Calculated properties

| Compound | Space group | System | Method | Result | measured |
|---|---|---|---|---|---|
| ordered Hf₀.₄Zr₀.₆O₂ | No. 12 | under +4.5% shear between [001] and [010] | PBE | theoretical Eg 3.58 eV | - |
| Ga3AlN4 | P3m1 | - | PBEsol+D3 | theoretical Eg 2.23 eV | Ga3AlN4 (alloy, P63mc): band gap = 3.95 eV (film, 106 nm, 300 K, spectroscopic ellipsometry) |
| CoRuSi | No. 6 | - | PBE | theoretical Eg 0.00 eV | - |
| zinc-blende cadmium selenide | No. 216 | - | GW (G0W0@LDA) | theoretical Eg^dir 1.018 eV | band gap = 1.7 eV (zincblende, 300 K) |